Task: estimate the r²SCAN+rVV10 result for Mg₂ZnTeO₆ (Pna2₁, No. 33).
Answer: theoretical energy gap 3.10 eV

Q: What does hybrid DFT (HSE06) give for ordered Cd₀.₅Zn₀.₅S (Pna2₁, No. 33)?
A: The theoretical energy gap is 2.73 eV.

Q: What does hybrid DFT (HSE06) give for EuTcO₃ (Pnma, No. 62)?
A: The theoretical energy gap is 1.21 eV.

Q: What does r²SCAN+rVV10 give for CsNiIr₂Te₆ (P3̄1m, No. 162)?
A: The theoretical energy gap is 0.00 eV.

Q: What does DFT (r2SCAN) give for Ta31Sb4Se5 (P4)?
A: The theoretical energy gap is 0.00 eV.

Q: What does hybrid DFT (HSE06) give for ordered Hf₀.₁₂₅Ti₀.₈₇₅N (Fm3̄m, No. 225)?
A: The theoretical energy gap is 0.00 eV.

Q: What does DFT (PBEsol) give for Nb₃GaAl₈ (Immm, No. 71)?
A: The theoretical energy gap is 0.00 eV.

Task: estimate the DFT (r2SCAN) result for Ca₄HfC₉ (Im3̄m, No. 229).
Answer: theoretical energy gap 0.00 eV

Q: What does GW (G0W0@r²SCAN) give for ordered Na₀.₅Li₀.₅ScTe₂ (P3̄m1, No. 164) (start: r²SCAN)?
A: The theoretical energy gap is 1.80 eV.

Task: estimate the r²SCAN+rVV10 result for zinc-blende CdTe (F-43m).
Answer: theoretical energy gap 1.17 eV
In the lab, it shows a band gap of 1.43 eV (zincblende, 298 K).

Q: What does DFT (r2SCAN) give for GaAlO₃ (R32, No. 155)?
A: The theoretical energy gap is 4.96 eV.
In experiments on GaAlO3 (alloy, R-3c), the band gap is 6.45 eV (film, XPS energy-loss onset).

Q: What does DFT (r2SCAN) give for OsSiAsP (Pnma)?
A: The theoretical energy gap is 0.80 eV.